| formula | space group | theory | result | lab value |
|---|---|---|---|---|
| sulvanite-type copper tantalum telluride | - | HSE06 | calculated smallest valence-to-conduction band separation at the same k-point 2.32 eV; calculated band gap including spin-orbit coupling 1.74 eV; crystallographic density D$_{x}$ 6.69 g/cm^3; E$_{compound}$ − E$_{competing}$ phases -100 meV per atom | - |
| Cd$_{3}$HgTe$_{4}$ | I$\bar{4}$2m | HSE06 | calculated smallest valence-to-conduction band separation at the same k-point 1.15 eV; calculated band gap including spin-orbit coupling 0.85 eV | Cd0.75Hg0.25Te (alloy, F-43m): optical gap = 1.15 eV (film, electrodeposited as x = 0.72, annealed at 300 C with Hg loss, optical absorption) |
| Ba$_{3}$OTe$_{2}$ | P4/nmm | HSE06 | calculated smallest valence-to-conduction band separation at the same k-point 1.47 eV; calculated band gap including spin-orbit coupling 1.34 eV | - |
| Be$_{4}$CdTe$_{5}$ | I$\bar{4}$m2 | HSE06+D3 | calculated smallest valence-to-conduction band separation at the same k-point 2.33 eV; calculated band gap including spin-orbit coupling 2.05 eV; crystallographic density D$_{x}$ 5.57 g/cm^3; E$_{compound}$ − E$_{competing}$ phases 37 meV per atom | - |
| Y2Te3 | Fddd | HSE06 | calculated smallest valence-to-conduction band separation at the same k-point 1.29 eV; calculated band gap including spin-orbit coupling 0.96 eV | - |
| LiBiP4O12 | C2/c | HSE06 | calculated smallest valence-to-conduction band separation at the same k-point 6.91 eV; calculated band gap including spin-orbit coupling 5.55 eV; crystallographic density D$_{x}$ 3.82 g/cm^3; E$_{compound}$ − E$_{competing}$ phases -18 meV per atom | - |
| As$_{2}$InK$_{2}$Li | Cmce | HSE06 | calculated smallest valence-to-conduction band separation at the same k-point 1.45 eV; calculated band gap including spin-orbit coupling 1.34 eV | - |
| AsBa$_{2}$Br | R$\bar{3}$m | HSE06 | calculated smallest valence-to-conduction band separation at the same k-point 1.85 eV; calculated band gap including spin-orbit coupling 1.80 eV | - |
| pyrochlore Lu$_{2}$O$_{7}$V$_{2}$ | - | HSE06 | calculated smallest valence-to-conduction band separation at the same k-point 2.41 eV; crystallographic density D$_{x}$ 7.74 g/cm^3; E$_{compound}$ − E$_{competing}$ phases 41 meV per atom | - |
| CGa$_{3}$N$_{3}$Si | Pmn2$_{1}$ | HSE06+D3 | calculated smallest valence-to-conduction band separation at the same k-point 3.67 eV; calculated band gap including spin-orbit coupling 3.66 eV; crystallographic density D$_{x}$ 5.60 g/cm^3; E$_{compound}$ − E$_{competing}$ phases 58 meV per atom | - |
| KNa2CuO2 | I4mm | HSE06 | calculated smallest valence-to-conduction band separation at the same k-point 3.72 eV | - |
| La3SbN2 | Pmmn | HSE06 | calculated smallest valence-to-conduction band separation at the same k-point 0.22 eV; calculated band gap including spin-orbit coupling 0.24 eV | - |
| Ag3AsSe4 | Pmn21 | HSE06 | calculated smallest valence-to-conduction band separation at the same k-point 0.96 eV | - |
| Bi$_{4}$MgTe$_{7}$ | P$\bar{3}$m1 | HSE06 | calculated smallest valence-to-conduction band separation at the same k-point 0.98 eV | - |
| O$_{8}$P$_{2}$SnSr | C2/c | HSE06 | calculated smallest valence-to-conduction band separation at the same k-point 6.09 eV; calculated band gap including spin-orbit coupling 5.87 eV; crystallographic density D$_{x}$ 4.06 g/cm^3; E$_{compound}$ − E$_{competing}$ phases -11 meV per atom | density = 4.146 g/cm³ (single crystal, 298 K, X-ray density, single-crystal X-ray diffraction); O8P2SnSr (phase not stated): optical gap = 3.76 eV (UV absorption edge, UV-Vis absorption) |
| defect chalcopyrite HgIn$_{2}$Te$_{4}$ | I$\bar{4}$ | HSE06 | calculated smallest valence-to-conduction band separation at the same k-point 1.30 eV | band gap = 0.86 eV |